First-principles data

MACE-MPA-0 (machine-learned potential) run on Lu1 S1 Se1 Te2 Y3 (space group Pm) finished: Hill-averaged shear modulus GH = 35.52 GPa, VRH Young's modulus = 90.72 GPa, νH = 0.277, polycrystalline longitudinal sound velocity = 4.191 km s⁻¹, transverse sound velocity vt of the polycrystalline aggregate = 2.328 km s⁻¹, elastic-constant Debye temperature TD = 262.0 K
PET-OMat-S (machine-learned potential) run on Ag1 Al2 Cu1 Ir2 (space group P4mm) finished: bulk modulus B0 = 153 GPa
r2SCAN run on Li1 Rh1 Sn1 Ti1 (space group F4̄3m) finished: mean atomic volume = 15.4 Å³ per atom
r2SCAN+rVV10 run on bcc tantalum finished: mean atomic volume = 18.0 Å³ per atom [experimental value: volume = 18.06 Å³/atom (diffraction)]